spinel CdGa2O4, +0.5% biaxial strain in the (001) plane
functional: HSE06@PBE
theoretical band gap: 3.2 eV
observed: unstrained CdGa2O4 (Fd-3m): band gap 3.5 eV (powder, diffuse reflectance)

tetragonal SrCaRu2O6 in P4/mmm, No. 123, at 8 GPa
functional: GGA-PBEsol
remark: doubtful
net moment: 0.3 μB per atom